| formula | symmetry | system | functional | remark | result | measured |
|---|---|---|---|---|---|---|
| TiMo7 | P4/mmm | -2% biaxial strain in the (001) plane | LDA | - | density of states within about 0.2 eV of the Fermi energy 0.502 states/eV per atom | - |
| LuOF | Pnma | - | PBEsol | - | Voigt–Reuss–Hill shear modulus 56.30 GPa; VRH Young's modulus 146.4 GPa; Hill-averaged Poisson ratio 0.300; longitudinal sound speed in the polycrystalline material 4.665 km/s; vt (polycrystal) 2.492 km/s | - |
| BaNiO3 | P6_3mc | -3% uniaxial strain along [11-20] | r2SCAN | doubtful | strain energy 5.865 meV/atom; applied uniaxial stress (σ > 0 for tension) -4.882 GPa | - |
| Ba2HfZrO6 | Fm-3m | at 5 GPa | PBEsol | - | calculated minimum direct band gap 3.429 eV | - |
| Ca2AuAs | Fm-3m | - | HSE06 | - | heat of formation -1.00 eV per atom | - |
| In2Ga2AsP3 | Pm | - | SOGGA | - | heat of formation -0.23 eV per atom | - |
| NbPt | Pmma | +1.6% uniaxial strain along [001], other dimensions held | r2SCAN | without LO-TO splitting | ω_max(Γ) 198 cm-1 | - |
| LaYAl2In2 | P-3m1 | - | LDA | - | density of states within about 0.2 eV of the Fermi energy 0.516 states/eV per atom | - |
| Sn2CdS2Se | P3m1 | - | N12 | - | directionally averaged hole effective mass (harmonic mean) 0.333 m₀ | - |
| NiIn2S4 | C2/m | - | BEEF-vdW | - | heat of formation -0.47 eV per atom | - |
| Sc2Ga3N5 | Imm2 | - | DD-r2SCANH | - | calculated band gap Eg 4.06 eV | - |
| Ca2OPo | P4/nmm | - | GAM | - | mean atomic volume 25.5 A^3/atom | - |
| YbNi2Si2 | I4/mmm | +1.5% biaxial strain in the (100) plane | HSE12s | - | calculated band gap Eg 0.00 eV | - |
| 4H-ZnS | - | at 5 GPa | Stillinger-Weber (force field) | - | mean atomic volume 18.9 A^3/atom | ZnS (4-layer polytype, P63mc) at ambient pressure: volume 19.81 Å³/atom (diffraction) |
| HPbSI | C2/m | - | DD-r2SCANH | - | calculated band gap Eg 3.02 eV | - |
| Zn6SeSTe4 | I222 | -2.4% biaxial strain in the (010) plane | Stillinger-Weber (force field) | doubtful: it relaxed to a cell whose proportions differ from the given one's by over 8% | strain energy 9.074 meV/atom; average in-plane stress (σxx + σyy)/2 (tensile > 0) -2.618 GPa | - |
| TlHfS2Cl | P21/m | +3% uniaxial strain along [010] | r2SCAN | - | cell length a 8.346 Å; length of lattice vector b 3.810 Å; c-axis length 8.812 Å; calculated density 5.929 g/cm³; mean nearest-neighbour distance 2.631 Å; shortest center-to-vertex distance in the S coordination polyhedron 2.518 Å | - |
| Rb2AuCuTe2 | C2/m | - | HSE06 | - | mean atomic volume 40.7 A^3/atom | - |
| ZrAgAl | I4mm | - | HISS | - | mean atomic volume 18.3 A^3/atom | - |
| GaO | Imm2 | -0.5% uniaxial strain along [010] | LDA | - | calculated band gap Eg 1.55 eV | - |
| ReVS3Te | P3m1 | - | SCAN+rVV10 | - | density of states within about 0.2 eV of the Fermi energy 0.446 states/eV per atom; spin polarization near the Fermi level -19.06 %; largest local spin magnetic moment μ_spin 0.924 Bohr magnetons | - |
| TiFe2Pb | Fm-3m | - | PBEsol | - | incompressibility 191 GPa | - |
| H2InI2Br3 | P1 | - | RS-DDH | - | calculated band gap Eg 4.52 eV | - |
| YAlO2S | P4mm | - | vdW-DF3-opt2 | - | electron effective mass m* 0.47 m₀ | - |